DFT results

r2SCAN meta-GGA gives tetragonal Sc4TiN5 (I4/m) a cell volume per atom of 10.9 Å³/atom.

GGA-PBEsol gives tetragonal Ba2NiScPO3 (P4/nmm) a cell volume per atom of 16.7 Å³/atom.

r2SCAN meta-GGA predicts that rhombohedral Tb2SeF4 (R-3m) has a cell volume per atom of 14.4 Å³/atom.

r2SCAN+rVV10 predicts that tetragonal SrPd2As2 (I4/mmm) has a cell volume per atom of 19.6 Å³/atom.

r2SCAN meta-GGA predicts that orthorhombic Ti3NiC (Cmcm) has a cell volume per atom of 13.2 Å³/atom.

r2SCAN+D4 predicts that Al8C32PN15H32Br24 (P1) has a cell volume per atom of 15.7 Å³/atom.

HSE06 hybrid DFT predicts that BePt7(SO4)8 (P-1) has a cell volume per atom of 14.8 Å³/atom.

r2SCAN meta-GGA predicts that Ag24MnP24S23 (P1) has a cell volume per atom of 20.8 Å³/atom.

r2SCAN meta-GGA predicts that orthorhombic LaPdGa (Pnma) has a cell volume per atom of 21.7 Å³/atom.

HSE06+D3 predicts that InAs has a cell volume per atom of 27.3 Å³/atom. In experiments on it, the volume is 27.79 Å³/atom (diffraction).

rev-vdW-DF2 gives triclinic TaSb7F40 (P-1) a cell volume per atom of 14.7 Å³/atom.

r2SCAN meta-GGA gives monoclinic Ca2RhIrO6 (C2/m) a cell volume per atom of 11.2 Å³/atom.

r2SCAN+rVV10 gives monoclinic CuPdSe2 (C2/m) a cell volume per atom of 19.5 Å³/atom.

r2SCAN meta-GGA predicts that orthorhombic Hf5Co2Sb2 (Cmcm) (non-spin-polarized) has a cell volume per atom of 19.8 Å³/atom.

rev-vdW-DF2 gives rhombohedral Pt11TiS24 (R-3) a cell volume per atom of 18.6 Å³/atom.

r2SCAN+rVV10 predicts that monoclinic NbMo2O8 (C2/m) has a cell volume per atom of 15.2 Å³/atom.

r2SCAN+rVV10 predicts that orthorhombic ScTi (Pbcm) has a cell volume per atom of 21.3 Å³/atom.

r2SCAN meta-GGA predicts that orthorhombic Li2Pd5Si (Cmcm) has a cell volume per atom of 14.0 Å³/atom.

r2SCAN meta-GGA gives monoclinic Mg2TeO5 (C2/c) a cell volume per atom of 11.1 Å³/atom.

r2SCAN meta-GGA predicts that hexagonal Pa2PtAl3 (P6_3/mmc) has a cell volume per atom of 18.9 Å³/atom.

HSE06+D3 predicts that MgCd3Se4 (P-43m) has a cell volume per atom of 27.0 Å³/atom.

r2SCAN meta-GGA predicts that rhombohedral Al2Ti5N3 (R-3m) has a cell volume per atom of 12.3 Å³/atom.

r2SCAN meta-GGA predicts that MgPd3 (Imm2) has a cell volume per atom of 15.2 Å³/atom.

r2SCAN+rVV10 predicts that monoclinic Mg2GaPN4 (Pc) has a cell volume per atom of 10.9 Å³/atom.

r2SCAN+rVV10 predicts that rock-salt LuS (Fm-3m) has a cell volume per atom of 19.1 Å³/atom. In experiments on LuS (Fm-3m), the volume is 18.82 Å³/atom (diffraction).

r2SCAN meta-GGA predicts that orthorhombic MnPt5 (Cmmm) has a cell volume per atom of 15.1 Å³/atom.

r2SCAN meta-GGA predicts that Ho3CoSi2 (Pnma) has a cell volume per atom of 21.2 Å³/atom.

r2SCAN meta-GGA gives Rb2SeCl4 (I4/mmm) a cell volume per atom of 33.4 Å³/atom.

r2SCAN+rVV10 gives monoclinic Hg2Cd2ZnTe5 (C2) a cell volume per atom of 33.2 Å³/atom.

r2SCAN+U predicts that monoclinic AcVO4 (P2_1/c) has a cell volume per atom of 14.9 Å³/atom.

r2SCAN+rVV10 gives orthorhombic TaNiB2 (Pnma) a cell volume per atom of 9.4 Å³/atom. When it is measured, the volume is 9.58 Å³/atom (diffraction).

r2SCAN meta-GGA predicts that hexagonal LaIr5 (P6/mmm) has a cell volume per atom of 17.8 Å³/atom. In the lab, LaIr5 (P6/mmm) shows a volume of 17.63 Å³/atom (diffraction).